Calculated properties

Q: What does r2SCAN meta-GGA give for Co₂Ir₃Rh₅ (C2/m, No. 12)?
A: The largest spin moment within a sphere is 2.10 μB.

Q: What does r²SCAN+rVV10 give for C18H17N3 (P-1)?
A: The nearest neighbours (C–H) is 1.08 Å, the nearest neighbours (C–N) is 1.16 Å and the nearest neighbours (C–C) is 1.35 Å.

Task: estimate the r2SCAN meta-GGA result for Ga₂NbRh₃ (P4/mmm, No. 123).
Answer: colour CIELAB (L*) 80, colour CIELAB (a*) -1, colour CIELAB (b*) 6 and colour CIELAB (C*) 6

Task: estimate the HSE06 hybrid DFT result for CrMn2SbN (P4/mmm).
Answer: calculated band gap 0.00 eV

Task: estimate the r2SCAN meta-GGA result for Nb₆Ta₃W (P2₁/m, No. 11).
Answer: calculated band gap 0.00 eV

Q: What does r²SCAN+rVV10 give for La2YZrAs4 (P2/m)?
A: The interband ε2 (0.5 eV) is 2.3, the interband ε2 (0.75 eV) is 1.2, the interband ε2 (1 eV) is 0.99, the interband ε2 (1.25 eV) is 5.5, the interband ε2 (1.5 eV) is 6.7 and the interband ε2 (2 eV) is 11.

Task: estimate the r²SCAN+rVV10 result for C₂₄H₃₂FeN₈O₄ (P1̄, No. 2).
Answer: elastic constant (C45) 0.2 GPa, elastic constant (C46) 0.2 GPa and elastic constant (C56) 0.0 GPa

Task: estimate the r²SCAN shifted to the HSE06 gap result for CuGa₅Se₈ (P4̄2m, No. 111).
Answer: refractive index at long wavelengths 2.69, electronic permittivity 7.23, refractive index at 589 nm 2.97, birefringence at long wavelengths 0.089, birefringence at 589 nm 0.200 and onset of direct absorption at 1 per μm 1.66 eV
Experiment gives it a refractive index of 2.67 (polycrystal, at 1550 nm, 295 K, spectroscopic ellipsometry at 0.8 eV) and an electronic permittivity of 7 (polycrystal, 295 K, Sellmeier fit to ellipsometric refractive index).